Simulation summary

crystal  symmetry  case  functional  result  expt.
WTi2Zr  P4/mmm  -  r2SCAN meta-GGA  volume 18.1 Å³/atom  -
PdNb2Te4  C2/m  -  HSE06 hybrid DFT  formation energy -0.56 eV/atom  -
CsKTi2O12I2  C2  -  r2SCAN meta-GGA  volume 16.6 Å³/atom  -
H8Zn3P2O12  P21/c  -  DFT (PBEsol)  lowest optical phonon at the zone centre (negative if imaginary) 72.67 cm⁻¹  -
ZnTe  F-43m  -  r2SCAN meta-GGA  volume 28.5 Å³/atom  volume = 28.08 Å³/atom (diffraction)
MnRbSb  P4/nmm  with the lattice vectors of RbMnBi  DFT (PBEsol)  magnetic moment 1.44 μB/atom  -
LaCsO2  R-3m  -  DFT (PBEsol)  lowest optical phonon at the zone centre (negative if imaginary) 42.23 cm⁻¹  -
Bi4LiSb3O14  C2/c  -  HSE06 hybrid DFT  computed smallest direct gap 3.730 eV  -